Within DFT-r2SCAN, the (011) surface of CuPSe (Pnma) is found to have a vacuum work function of 5.31 eV.
A dilute solid solution of phosphorus in Cr₂B (#140) was studied in DFT-r2SCAN, where its solution enthalpy ΔH_sol of phosphorus equals -0.40 eV, its solution enthalpy ΔH_sol of P at the solid solubility limit equals 0.82 eV and its volume change per P solute atom equals 5.9 Å^3.
Within DFT-r2SCAN, Zr₂BN (#63) is found to have a K_0 of 211 GPa.
Within DFT-r2SCAN, the (061) surface of ZnGa (#63) is found to have a vacuum work function of 4.33 eV.
The (11-1) surface of PbBiO(AsO4) (C2/m) was studied in DFT-r2SCAN, where its valence band maximum below the vacuum level equals 5.24 eV.
Within DFT-HSE06, scheelite-type RbIO₄ is found to have a magnetization M of 0.00 μB per atom.
The Ni interstitial in Nb₄O₅ (#137) was studied in BEEF-vdW, where its Ni binding energy (one added atom) equals -3.19 eV, its relaxation volume of one Ni interstitial equals 9.2 Å^3 and its net cell magnetic moment change ΔM for one added Ni atom equals 0.00 μ_B.
Within DFT-r2SCAN, the (110) surface of Ti6ZnSn (Pm-3) is found to have a surface energy σ of 1.89 J/m2.
LaNiZn (#189) was studied in DFT-r2SCAN, where its formation enthalpy equals -0.35 eV/atom.
Experiment gives Al4CO4 (Cmc21) a volume of 12.46 Å³/atom (diffraction). Al4CO4 (Cmc21) was studied in r2SCAN+rVV10, where its volume per atom equals 12.3 A^3/atom.
TlP5 (Pmc21) was studied in DFT-r2SCAN, where its modulus of rigidity (G) equals 14 GPa and its E equals 36 GPa.
The (221) surface of Hf₃Zr₆N (#36) was studied in DFT-r2SCAN, where its surface energy σ equals 1.98 J/m2.
The (111) surface of Eu₂Zn₂P₃ (#12) was studied in r2SCAN+rVV10, where its vacuum work function equals 2.55 eV.
Within DFT-r2SCAN, GdGa4 (Imma) is found to have a modulus of rigidity (G) of 36 GPa and an E of 93 GPa.
YAg₂In (#225) was studied in DFT-r2SCAN, where its formation enthalpy equals -0.41 eV/atom.
Within r2SCAN+rVV10, a neutral vacant Cd site in CdGaSbTe (#160) (Cd-rich) is found to have a formation enthalpy of 1.81 eV.
Within DFT-r2SCAN, the (101̄0) surface of rhombohedral Al₄C₃ is found to have a surface energy σ of 2.14 J/m2.
Within r2SCAN, harmonic, Y₄C₅ (#55) is found to have a minimum optical phonon frequency at q = 0 (r2SCAN, imaginary given as negative) of -145 1/cm, a highest Γ-point phonon frequency without LO-TO splitting (r2SCAN) of 1475 1/cm, a lowest cell-doubling phonon frequency (r2SCAN, negative if imaginary) of -148 1/cm, a frequency of the most unstable phonon mode from r2SCAN (negative, or 0 if all modes are stable) of -148 1/cm and a phonon cutoff frequency from r2SCAN of 1475 1/cm.
NaFeAs₂O₇ (#14) was studied in r2SCAN+U, where its K_0 equals 67 GPa.
Within DFT-r2SCAN, V₃AlC₂ (#194) is found to have a density ρ of 5.19 g/cm3, an E_hull (compound itself excluded from the hull) of 4 meV atom⁻¹, a cohesive energy E_c of 6.08 eV/atom and an electronic density of states at the Fermi level N(E_F) of 0.49 per eV per atom.
TiFeBe₂ (#225) was studied in DFT-r2SCAN, where its density ρ equals 4.63 g/cm3, its E_hull (compound itself excluded from the hull) equals 166 meV atom⁻¹, its cohesive energy E_c equals 4.35 eV/atom and its electronic density of states at the Fermi level N(E_F) equals 0.37 per eV per atom.
Within DFT-r2SCAN, Ti₆ON₅ (#12) is found to have a formation enthalpy of -2.08 eV/atom.
The (101) surface of Hf₂Si (#140) was studied in DFT-PBEsol, where its vacuum work function equals 3.53 eV.
Within r2SCAN+rVV10, the (010) surface of NaBi₅Nb₄O₁₈ (#8) (remark: from the mean of two faces 2.1 eV apart) is found to have an EA (semi-local DFT) of 2.97 eV and a semilocal ionization energy of 6.08 eV.
Within r2SCANh, Mg₂WO₅ (#63) is found to have a formation enthalpy of -2.65 eV/atom.
Within DFT-r2SCAN, V4As3 (C2/m) is found to have a formation enthalpy of -0.63 eV/atom.
Within a fit to the RPA's screening (on r2SCAN's bands), Zr₂TiO₆ (#14) is found to have a screening parameter μ of 1.43 Å⁻¹.
Within DFT-r2SCAN, CaSnF₆ (#148) is found to have a formation enthalpy of -3.33 eV/atom.
Within r2SCAN+rVV10, the (001) surface of DyFeB (#129) is found to have a vacuum work function of 3.41 eV.
Within DFT-r2SCAN, BiInTe₂ (#166) is found to have a modulus of rigidity (G) of 23 GPa and an E of 56 GPa.
Within DFT-HSE06, K₂Ca(SeO₃)₂ (#166) is found to have a theoretical min. direct gap of 5.85 eV and a bandgap calculated with spin–orbit coupling (SOC) of 5.79 eV.
Within DFT-r2SCAN, Cu₁₂RuO₄(PO₄)₃ (#8) (remark: the magnetic order is undecided) is found to have a magnetization M of 0.03 μB per atom.